Calculated properties

Within HSE12, Cu2PdY3 in P4/mmm is found to have a lowest ω_opt(Γ) (< 0 if imaginary) of 66.48 cm-1.
Cu3Se2Tl in C2/m was studied in LDA, where its mean atomic volume equals 18.2 Å^3/atom.
Within SevenNet-l3i5 (machine-learned potential), InSe4Ta in P2/c is found to have a formation energy of -0.52 eV per atom.
B2W3 in P4/mbm was studied in PBEsol, where its mean atomic volume equals 11.4 Å^3/atom.
Within PET-MAD-S 1.6 (machine-learned potential), AsBe4K4P3 in Imm2 is found to have a bulk modulus K of 48 GPa.
ScS in P-6m2 was studied in MACE-MPA-0 (machine-learned potential), where its mean atomic volume equals 18.1 Å^3/atom. When ScS (Fm-3m) is measured, the volume is 17.23 Å³/atom (diffraction).
Within mBEEF, Mn2IrIn in F-43m (remark: not the ground state) is found to have a mean atomic volume of 15.7 Å^3/atom.
hexagonal diamond Si in P63/mmc (+3% shear strain between [1-100] and [0001]) was studied in modified Tersoff (force field), where its lowest ω_opt(Γ) (< 0 if imaginary) equals 177.7 cm-1.
Cu2Nb in I4/mmm (cell parameters taken from NbPt2) was studied in HSEsol, where its calculated electronic band gap equals 0.00 eV.
Within r²SCAN0, Cu2GeMgSSe3 in Cm (under an applied pressure of 2 GPa) is found to have a calculated lowest direct bandgap of 2.564 eV.
AlBa2Zn in P4/mmm was studied in PBEsol, where its mean atomic volume equals 32.7 Å^3/atom.
PtZnZr4 in Cmmm was studied in PET-OMAD-S (machine-learned potential), where its G_Hill equals 35.96 GPa, its VRH Young's modulus equals 97.90 GPa, its Poisson's ratio (Voigt–Reuss–Hill average) equals 0.361, its polycrystalline longitudinal sound velocity equals 4.324 km/s, its polycrystalline shear wave velocity equals 2.016 km/s and its Debye temperature (elastic) equals 250.8 K.